First-principles data

1. ordered In0.5Al0.5Se in C2/c, No. 15, (001) facet, film 12.3 angstroms in thickness: HSEsol electron affinity 3.79 eV
2. ordered Ta0.5Nb0.5NiSi in Pmn21, No. 31: r2SCAN avg. distance from Ta to its 11 NNs 2.743 Å
3. Mg2AgF5 in Cmcm, No. 63, neutral O_i center, pure-element reservoirs, 48-atom supercell: r2SCAN+D4 (remark: doubtful: it includes the strain energy of another functional's geometry) ΔE_f 2.29 eV
4. chalcopyrite CdGeAs2 in I-42d, V substituting for Ge, 1 in 8: HSE06 theoretical widest gap in the density of states around E_F 0.580 eV, theoretical HOMO-LUMO energy gap ΔE_HL 0.580 eV, net spin magnetic moment per cell 1 Bohr magnetons, largest single-site spin moment (m_max) 1.366 Bohr magnetons; vs lab value: undoped CdGeAs2 (I-42d): band gap 0.53 eV
5. SrAgZnSi2 in I-4m2, No. 119, (100) facet, film 8.5 angstroms in thickness: HSE03 (remark: doubtful: it includes the strain energy of another functional's geometry) surface energy per unit area 0.99 J m⁻²
6. Fe2Pd6Ag in C2/m, No. 12: PBEsol lowest Γ-point phonon frequency excluding acoustic modes (imaginary reported as negative) 82.29 cm⁻¹
7. Co2BiO6 in P-31m, neutral Co interstitial, 27-atom cell, from the pure elements: r2SCAN ΔE_f -2.31 eV
8. Ba2GeNAs in P21/m, No. 11: r2SCAN+SOC (remark: doubtful: it includes the strain energy of another functional's geometry) formation energy from the elements -0.89 eV atom⁻¹
9. PdZn5 in P-62m, No. 189: PBEsol DOS within ~0.4 eV of E_F 0.248 states/eV per atom
10. HfPtS2Se2 in P-3m1, No. 164, Br_Se center, 1-in-8 replacement: rev-vdW-DF2 (remark: doubtful) substitution energy 0.44 eV
11. Ti3Au5 in P4/mmm: PBEsol DOS within ~0.2 eV of E_F 0.832 states/eV per atom, spin polarization P close to the Fermi level -7.70 %, elastic tensor component C11 180.1 GPa, elastic tensor component C12 180.4 GPa, elastic tensor component C13 137.8 GPa, elastic tensor component C33 259.6 GPa
12. TaW2MoN4 in P-6m2, No. 187: r2SCAN formation energy from the elements -0.56 eV atom⁻¹
13. Cs2Li2TiO4 in P-1, No. 2, As_O center (site 2 of 4), 1-in-16 replacement: PBEsol substitution energy 5.29 eV
14. HfZr4TiN6 in Pm, No. 6, neutral V_N center (next to 2 Hf, 1 Ti and 3 Zr), pure-element reservoirs, 24-atom supercell: PBEsol ΔE_f 3.33 eV
15. tantalum disulfide (TaS2) in R-3m, No. 166, Sn_Ta center, 1-in-8 replacement: rVV10 DOS within ~0.4 eV of E_F 0.492 states/eV per atom
16. Hf2NiCu3Al2 in P3m1, W substituting for Hf (14-fold site), 1 in 8: PBEsol substitution energy 2.17 eV
17. Mg4SnSb in P4/mmm, (101) surface, 7.8 Å film: LDA WF 3.89 eV
18. Yb4Bi3 in I-43d, No. 220, neutral C_i center, 28 atoms/cell: r2SCAN (remark: doubtful: the average over energy may be far from the value at the Fermi level itself, and can even change the other way) DOS within ~0.4 eV of E_F 7.678 states/eV per atom
19. TiZr2TaSe8 in C2/m, No. 12, Te_Se center (site 1 of 4), 1-in-16 replacement: r2SCAN+D3(BJ) a-axis lattice constant 25.61 Å, lattice parameter b 3.664 Å, c-axis lattice parameter 6.351 Å, average of the 3 shortest interatomic distances from the doping site 2.804 Å, lattice volume change on a per-atom basis 1.615 %
20. Sn2Te5 in C2/m, (100) surface, 11.7 Å film: PBEsol electron affinity 3.99 eV
21. InCuSb in F-43m, No. 216: BEEF-vdW (remark: doubtful) DOS within ~0.4 eV of E_F 0.482 states/eV per atom
22. BaCuS2 in P4/mmm, No. 123: MN15-L DOS within ~0.4 eV of E_F 0.316 states/eV per atom
23. Nb6MoCr in I4/mmm, No. 139, (100) facet, film 6.8 angstroms in thickness: r2SCAN (remark: doubtful: the cells may be in different spin or electronic states, so their differences needn't come from the stated change) surface energy per unit area 2.29 J m⁻²
24. CoPt2Ni in R-3m, No. 166, (11-20) facet, film 5.3 angstroms in thickness: PBEsol WF 5.05 eV
25. Na6CdGe2 in C2/m, No. 12, neutral Na_Cd center, 36 atoms/cell: r2SCAN+SOC (remark: doubtful) DOS within ~0.4 eV of E_F 0.260 states/eV per atom
26. TaMo5 in P-3m1, No. 164, (11-20) facet, film 6.7 angstroms in thickness: r2SCAN+SOC WF 4.74 eV
27. BaLa2Zn3 in P4/mmm, No. 123, (110) facet, film 5.3 angstroms in thickness: r2SCAN surface energy per unit area 0.72 J m⁻²
28. Ta2NbW6Al3 in Immm: HISS (remark: doubtful: it relaxed to a cell whose proportions differ from the given one's by over 8%) theoretical energy gap 0.00 eV
29. Pt4PdAu in P4/mmm, No. 123, (101) facet, film 10.8 angstroms in thickness: vdW-DF2 theoretical energy gap 0.00 eV
30. InGaPSb in I212121, neutral In-on-P antisite, 32-atom cell: r2SCAN theoretical HOMO-LUMO energy gap ΔE_HL 0.000 eV
31. AgHg2InTe4 in I-42m, No. 121, Al_Hg center, 1-in-8 replacement: LDA (remark: doubtful: it includes the strain energy of another functional's geometry) substitution energy -0.18 eV
32. VNi2Al in P4/mmm, No. 123: r2SCAN DOS within ~0.4 eV of E_F 0.864 states/eV per atom